Calculated properties

When LaLuAl2O6 [Imm2] is calculated with LDA, the volume per atom is 10.1 Å³ per atom. When rhombohedral Li2NbAsO6 [R3] is calculated with RPBE, the calculated electronic band gap is 3.03 eV. When monoclinic Ta3VSe10 [Cm] (+2% biaxial strain in the (001) plane) is calculated with MACE-MPA-0 (machine-learned potential) (remark: doubtful: it relaxed to a cell whose proportions differ from the given one's by over 8%), the strain energy per atom is 3.074 meV per atom and the mean in-plane stress (negative in compression) is 0.786 GPa. When rhombohedral Cu2Zn3O5 [R3m] is calculated with SevenNet-l3i5 (machine-learned potential) (remark: without LO-TO splitting), the highest-frequency Γ mode without LO–TO splitting is 515 cm^-1. When rhombohedral InB4N5 [R3m] is calculated with PET-MAD-S 1.6 (machine-learned potential), the lowest zone-centre optic mode frequency (negative when imaginary) is 57.28 cm^-1. We ran r²SCAN+rVV10 on monoclinic LiMgBO3 (lithium magnesium borate) [C2/c] and found that its volume per atom is 8.9 Å³ per atom. When CuPt-ordered GaP0.5As0.5 is calculated with r²SCAN+D3(BJ), the calculated electronic band gap is 1.53 eV. In experiments on GaP0.5As0.5 (alloy, F-43m), the band gap is 2.05 eV. We ran LDA (VWN) on orthorhombic Ca3ZnO4 [Imm2] and found that its calculated Eg (direct) is 2.149 eV. We ran PBEsol on RhNi2Cu2 [I4/mmm] (on the lattice of CoNi2Cu2) and found that its mean nearest-neighbor separation is 2.420 Å and its mean distance d_avg of the 12 nearest atoms from the Rh site is 2.544 Å. We ran PBE on beta-silicon carbide (+3% biaxial strain in the (111) plane) and found that its directional harmonic mean hole mass ⟨1/mh*⟩⁻¹ is 0.504 mₑ, its strain energy per atom is 31.06 meV per atom and its mean in-plane stress (negative in compression) is 15.12 GPa. In experiments on unstrained SiC (3C, F-43m), the hole mass is 0.45 m_e. When hexagonal Ba3BPO7 [P6_3mc] (-1.5% uniaxial strain along [0001]) is calculated with PBE, the volume per atom is 16.4 Å³ per atom. We ran PBE0@PBE on rhombohedral double perovskite Ba2BiTaO6 (-1.5% biaxial strain in the (10-10) plane) and found that its calculated electronic band gap is 4.08 eV. Measurements on Ba2BiTaO6 (R-3) find a band gap of 3.2 eV (film, 40 nm, optical absorption). We ran PBE on a sheet of WS2 and found that its electron affinity (EA) is 3.91 eV. When Zn3PSb [Pmm2] is calculated with PBEsol, the lattice parameter a is 3.952 Å, the lattice parameter b is 4.170 Å, the lattice constant c is 6.249 Å, the ρ is 5.625 g/cm^3 and the mean nearest-neighbor separation is 2.492 Å. When monoclinic Ru2Ni [C2/m] (-1% biaxial strain in the (001) plane) is calculated with PBE, the calculated electronic band gap is 0.00 eV. When orthorhombic Ni3Cu3Sn2 [Amm2] (+2.4% biaxial strain in the (100) plane, other dimensions held) is calculated with PBE, the mean nearest-neighbor separation is 2.613 Å, the minimum distance from Ni to its nearest neighbors is 2.613 Å and the longest Ni–X distance (X = first-shell neighbor) is 2.933 Å.